{"compound": "Fe₂Co₂Pd₃Ni", "space_group": "#10", "system": "+0.8% equibiaxial strain in (001)", "method": "EAM (force field)", "atomic volume [Å^3/atom]": 12.9}
{"compound": "ordered GeS₀.₂₅Se₀.₇₅", "space_group": "#6", "method": "rev-vdW-DF2", "average electron effective mass [m_0]": 0.23}
{"compound": "ordered GeS₁.₂₅Se₀.₇₅", "space_group": "#6", "method": "PBE+D3(BJ)", "mean distance between the germanium site and the 6 closest atoms [Å]": 2.474}
{"compound": "ordered Ge₀.₇₅Si₀.₂₅", "space_group": "#187", "system": "-1% uniaxial deformation along [0001]", "method": "LDA", "computed bandgap [eV]": 0.22}
{"compound": "Ga₂AlNAs₂", "space_group": "#6", "method": "r2SCAN", "enthalpy of formation [eV/atom]": -0.39}
{"compound": "InGaAsBi", "space_group": "#25", "method": "PET-OMat-S (machine-learned potential)", "softest optical mode frequency at q = 0 (negative if unstable) [cm^-1]": 37.58}
{"compound": "H₂SeO₄", "space_group": "#19", "system": "+0.5% uniaxial deformation along [010]", "method": "r²SCAN+rVV10", "average electron effective mass [m_0]": 0.61}
{"compound": "CdZn5S6", "space_group": "R3m", "system": "-1% uniaxial strain along [0001]", "method": "PBEsol", "average electron effective mass [m_0]": 0.16}
{"compound": "La2RuAlO6", "space_group": "P4/mmm", "method": "MACE-MPA-0 (machine-learned potential)", "bulk modulus K [GPa]": 207}
{"compound": "Hf3Ti3C4", "space_group": "P3m1", "method": "TPSS", "computed bandgap [eV]": 0.00}
{"compound": "YSiGeNbO₈", "space_group": "#119", "method": "HSE06+D3(BJ)", "computed bandgap [eV]": 4.64}
{"compound": "LaDyAl₂O₆", "space_group": "#155", "method": "HSE06", "computed bandgap [eV]": 5.08}
{"compound": "ordered WGe₀.₅Si₀.₅O₄", "space_group": "#82", "method": "r2SCAN", "atomic volume [Å^3/atom]": 10.2}
{"compound": "MoSSe", "space_group": "Cm", "system": "+1.5% biaxial strain in the (100) plane", "method": "vdW-DF2", "average electron effective mass [m_0]": 0.71}
{"compound": "ordered VTa₀.₅Nb₀.₅O₄", "space_group": "#21", "system": "-1.5% equibiaxial strain in (001)", "method": "PBE", "longest O–neighbour distance in the first coordination sphere [Å]": 2.064, "out-of-plane strain ε_⊥ for the (001) orientation [%]": 1.626}
{"compound": "In5Sn", "space_group": "R32", "system": "-1% biaxial strain in the (0001) plane", "method": "LDA", "remark": "doubtful: the k-mesh, or the interpolation on it, may be too coarse", "near-Fermi-level density of states (DOS, window half-width ≈ 0.2 eV) [states/eV per atom]": 0.502}
{"compound": "ordered W₀.₂₅Mo₀.₇₅", "space_group": "#123", "method": "PBEsol", "atomic volume [Å^3/atom]": 15.4}
{"compound": "WMoTe4", "space_group": "P-6m2", "system": "+0.8% biaxial strain in the (0001) plane", "method": "rev-vdW-DF2", "out-of-plane strain ε_⊥ for the (0001) orientation [%]": -0.394}
{"compound": "InGaMgO4", "space_group": "R3m", "system": "+3% biaxial strain in the (0001) plane", "method": "PBEsol", "static dielectric constant": 10.5}
{"compound": "ordered LiInSe₀.₅S₁.₅", "space_group": "#5", "method": "r²SCAN+D3(BJ)-ATM", "hole effective mass (harmonic mean over directions) [m_0]": 0.614}
{"compound": "ordered In₀.₅Ga₀.₅S₀.₁₂₅Se₀.₈₇₅", "space_group": "#6", "system": "-2.4% uniaxial deformation along [010]", "method": "PBE+D3(BJ)", "hole effective mass (harmonic mean over directions) [m_0]": 0.195, "ΔE vs. the undeformed cell [meV/atom]": 3.501, "σ (uniaxial, tension positive) [GPa]": -1.737}
{"compound": "CdCu3O4", "space_group": "Pm", "method": "PBEsol", "remark": "doubtful", "enthalpy of formation [eV/atom]": -0.58}
{"compound": "As", "space_group": "Cmce", "method": "optB86b-vdW", "computed bandgap [eV]": 0.00, "experiment": "band gap = 0.29 eV (quoted from a scanning tunnelling study)"}
{"compound": "TaW", "space_group": "#65", "method": "PET-OMat-S (machine-learned potential)", "atomic volume [Å^3/atom]": 17.1}
{"compound": "CsGeBrI₂", "space_group": "#123", "method": "PBEsol", "remark": "doubtful: the gap is so narrow that the bands may be inverted", "hole effective mass (harmonic mean over directions) [m_0]": 0.029}
{"compound": "rock-salt PbTe", "system": "-1% equibiaxial strain in (001)", "method": "PBEsol", "softest optical mode frequency at q = 0 (negative if unstable) [cm^-1]": 43.47}
{"compound": "CoNi₂B₃", "space_group": "#63", "method": "PBEsol", "enthalpy of formation [eV/atom]": -0.36}
{"compound": "InAl₂As₃", "space_group": "#156", "system": "-1% equibiaxial strain in (0001)", "method": "GFN1-xTB (tight binding)", "ΔE vs. the undeformed cell [meV/atom]": 1.497, "average in-plane stress (σ_xx + σ_yy)/2 (tensile > 0) [GPa]": -1.041}
{"compound": "cubic BaZrO3", "space_group": "Pm-3m", "system": "+2.4% biaxial strain in the (110) plane", "method": "rigid-ion Morse (force field)", "remark": "without LO-TO splitting", "maximum zone-center phonon frequency (no LO-TO splitting) [cm^-1]": 799, "experiment": "unstrained BaZrO3 (cubic perovskite, Pm-3m): highest zone-centre phonon = 516 cm⁻¹ (single crystal, infrared reflectivity with Kramers-Kronig analysis)"}
{"compound": "ordered Ta₀.₅Nb₀.₅Ru₃", "space_group": "#123", "system": "+1.6% equibiaxial strain in (001)", "method": "PET-MAD-S 1.6 (machine-learned potential)", "atomic volume [Å^3/atom]": 14.7}
{"compound": "BaHfS₃", "space_group": "#194", "method": "HSE06@PBE", "computed bandgap [eV]": 1.08}
{"compound": "ordered GeS₀.₅Se₁.₅", "system": "2D sheet, same cell size and shape as Hf₂SSe₃", "method": "PBEsol", "electron affinity [eV]": 5.91}